Calculations on tetragonal GeHg$_{2}$Se$_{4}$ (I$\bar{4}$) with r2SCANh yield a calculated E$_{gap}$ of 1.32 eV. When it is measured, the band gap is 1.17 eV (powder, UV-vis diffuse reflectance).
With DD-r2SCANH with spin-orbit coupling, we obtain for orthorhombic BeCdSe$_{2}$ (Pna2$_{1}$) a calculated E$_{gap}$ of 3.21 eV.
Calculations on MgHgTe2 (I-42d) with DD-r2SCANH with spin-orbit coupling yield a calculated E$_{gap}$ of 1.64 eV.
Calculations on monoclinic As$_{3}$Mg$_{2}$PSi$_{2}$ (C2) with HSE06 hybrid DFT yield a calculated E$_{gap}$ of 1.83 eV.
With HSE06 hybrid DFT, we obtain for cubic Ca$_{3}$CdTe$_{4}$ (P$\bar{4}$3m) a calculated E$_{gap}$ of 2.76 eV.
With HSE06 hybrid DFT, we obtain for orthorhombic BaMg$_{2}$O$_{3}$ (Cmc2$_{1}$) a calculated E$_{gap}$ of 5.07 eV.
With r2SCAN+U, we obtain for triclinic AgCoF$_{6}$ (P$\bar{1}$) a calculated E$_{gap}$ of 0.90 eV.
Calculations on orthorhombic yttrium(III) telluride (Fddd) with DD-r2SCANH with spin-orbit coupling yield a calculated E$_{gap}$ of 1.24 eV.